zincblende GaSb, geometry: r2SCAN-rVV10 by diffusion Monte Carlo => cohesion energy 2.94 eV/atom; vs measured: cohesive energy 2.91 eV per atom
alpha-BeH2 by revTPSS, Reuss's bound, as under hydrostatic pressure => K_0 21 GPa
Ru2VSi (Fm-3m) by r2SCAN0 (remark: in its own antiferromagnetic order) => magnetization M 0.00 μB/atom
NbS2Cl2 (C2/m) by LAK => V/N 22.8 Å³/atom; vs measured: volume 21.90 Å³/atom (diffraction)